Calculated properties

formula & space group & case & experiment & functional & remark & electron effective mass m* [m₀] \\
\hline
CuGa2PS2 & I-4m2 & +4.5% uniaxial strain along [001], other dimensions held & - & TM & - & 0.14 \\
SiC & P3m1 & - & SiC (α, wurtzite, P63mc): electron mass = 0.6 m_e & revTPSS & - & 0.33 \\
GaAl4As5 & I-4m2 & +1% uniaxial deformation along [110] & - & r²SCAN+rVV10 & doubtful & 0.32 \\
Zn4SSe2Te & Pmm2 & - & - & LDA & - & 0.10 \\
Ge2H12B2N2 & P21/c & at 4 gigapascals & - & LDA & - & 0.55 \\
CuGaSTe & Cc & - & - & HSE06 & - & 0.14 \\
Sn6SSe3Te2 & P3m1 & - & - & r²SCAN & doubtful: the gap is so narrow that the bands may be inverted & 0.14 \\
C10H8Cl2CuI2N2 & P-1 & +1% uniaxial deformation along [100] & - & HSEsol & doubtful & 2.91 \\
C14H22CuN4 & P-1 & at 0.5 GPa & - & optB88-vdW+U & doubtful & 4.86 \\
SnGe2SiO8 & Cmmm & -0.8% uniaxial strain along [010] & - & LDA & - & 0.26 \\
Ni2SiO4 spinel & - & at 5 gigapascals & - & GGA-PBEsol & - & 1.00 \\
LiLa2FeO6 & R-3 & +1.5% uniaxial strain along [0001], other dimensions held & - & LDA+U & not the ground state & 1.43 \\
In2Ga2S3Te & Pm & - & - & r²SCAN & - & 0.36 \\
C13H17Br2N5O2Pt & P-1 & - & - & BEEF-vdW & doubtful & 4.69 \\
wurtzite ZnTe & P63mc & - & ZnTe (F-43m): electron mass = 0.13 m_e & TASK & - & 0.15 \\
Rb3NbO4 & I-42m & - & - & SCAN+rVV10 & - & 0.58 \\